According to PBE, BaPbHf2O6 (Pmm2) (+2.4% uniaxial strain along [001]) has a volume of 14.9 Å³/atom.
At the MACE-MPA-0 (machine-learned potential) level, K3TaNb2O9 (Cm) (biaxial ε∥ = +1%, (100) plane) shows a volume of 13.7 Å³/atom.
Experimentally, Pd (Fm-3m) has a volume of 14.75 Å³/atom (diffraction). At the MEAM (force field) level, dhcp Pd (P6_3/mmc) shows a volume of 14.7 Å³/atom.
At the PBE level, Hg4ZnTe5 (I-4m2) shows a volume of 35.4 Å³/atom.